| Formula | Symmetry | System | Method | Remark | Result | lab value |
|---|---|---|---|---|---|---|
| In4CuO7 | C2/m | - | r²SCAN+rVV10 | - | volume 13.4 Å³ per atom | - |
| lanthanum nickel aluminum silicide La2Ni4AlSi3 | #115 | - | MACE-MPA-0 (machine-learned potential) | - | bulk modulus 100 GPa | - |
| krypton | #225 | +3% biaxial strain in the (111) plane, other dimensions held | r²SCAN+D3(BJ) | - | theoretical smallest direct gap 7.998 eV | unstrained Kr (solid, Fm-3m): band gap = 11.61 eV |
| vanadium boride V3B4 | #71 | -1.5% uniaxial strain along [001] | PBEsol | - | volume 8.3 Å³ per atom | unstrained V3B4 (Immm): volume = 8.52 Å³/atom (diffraction) |
| intermetallic Au2Ag6Bi | #71 | at 1.5 GPa | HSE06 | doubtful: the k-mesh, or the interpolation on it, may be too coarse | density of states within about 0.2 eV of the Fermi level 0.214 states/eV per atom | - |
| intermetallic BaRuGa6 | #123 | - | HSE06 | - | density of states within about 0.2 eV of the Fermi level 0.324 states/eV per atom | - |
| sodium lanthanum zirconium oxide NaLaZr2O6 | #146 | - | HSE06 | - | lattice constant a 5.736 Å; lattice constant c 14.25 Å; density 5.404 g/cm³; mean distance to the nearest neighbour 2.132 Å; shortest distance from Zr to another atom 2.047 Å | - |
| intermetallic Ni5Cu7 | #156 | +2.4% biaxial strain in the (0001) plane | PBEsol | - | strain normal to the (0001) plane -1.558 % | - |
| NiIn4 | Im-3m | - | HSE06 | - | theoretical band gap 0.00 eV | - |
| In3GaSe3S | #8 | +2% biaxial strain in the (100) plane, other dimensions held | HSE06+D3 | - | theoretical smallest direct gap 1.130 eV; energy relative to the unstrained cell 6.435 meV/atom; mean in-plane stress, positive in tension 1.859 GPa | - |
| CsTaSb2O8 | #12 | - | HSE06 | - | volume 20.6 Å³ per atom | - |
| intermetallic Ru5CuGa4 | #123 | - | PET-OMat-S (machine-learned potential) | - | shear modulus (Hill average) 80.68 GPa; Young's modulus (Hill average) 212.8 GPa; elastic constant C11 267.1 GPa; elastic constant C12 161.3 GPa; elastic constant C13 159.2 GPa; elastic constant C33 265.9 GPa | - |
| PtCoGeSi | #99 | - | r2SCAN | - | energy of formation -0.20 eV per atom | - |
| Zn2SnGeS6 | #146 | - | HSE06+D3(BJ) | - | theoretical smallest direct gap 2.114 eV | - |
| intermetallic Ni2Cu7 | #71 | - | PBEsol+DMFT | - | largest lasting moment of a d shell in the paramagnet 0.228 μB; largest instantaneous moment of a d shell 1.000 μB; mass enhancement of the quasiparticles 1.570 | - |
| GePb8C3 | #156 | +1% biaxial strain in the (0001) plane, other dimensions held | rev-vdW-DF2 | - | density of states within about 0.4 eV of the Fermi level 0.429 states/eV per atom; energy relative to the unstrained cell 1.303 meV/atom; mean in-plane stress, positive in tension 0.951 GPa | - |
| KBrF2 | #166 | - | r2SCAN | - | theoretical band gap 3.05 eV | - |
| TiS2O6 | #164 | - | rev-vdW-DF2 | doubtful | mean electron mass 1.63 electron masses | - |
| C26H10N4 | #2 | at 8 GPa | r²SCAN+D3(BJ) | without LO-TO splitting | top optical phonon 3281 cm⁻¹ | - |
| intermetallic TiNi5Cu10 | #65 | - | MACE-MPA-0 (machine-learned potential) | - | lowest optical phonon at the zone centre (negative if imaginary) 102.7 cm⁻¹ | - |
| scandium indium gallium nitride Sc9In2GaN3 | #164 | on the lattice of Ti9In2GaN3 | WC | - | density of states within about 0.4 eV of the Fermi level 0.371 states/eV per atom | - |
| intermetallic Fe3Ir8 | #12 | +1.12% shear strain between [001] and [010] | r2SCAN | doubtful | energy relative to the unstrained cell 1.052 meV/atom; shear stress 2.195 GPa | - |
| platinum tantalum bromide PtTaBr6 | #12 | - | BEEF-vdW | doubtful: it includes the strain energy of another functional's geometry | energy of formation -0.70 eV per atom | - |
| xenon | #194 | at 4 GPa | LDA+SOC | - | theoretical smallest direct gap 5.527 eV | Xe (solid, Fm-3m) at ambient pressure: band gap = 9.3 eV (55 K) |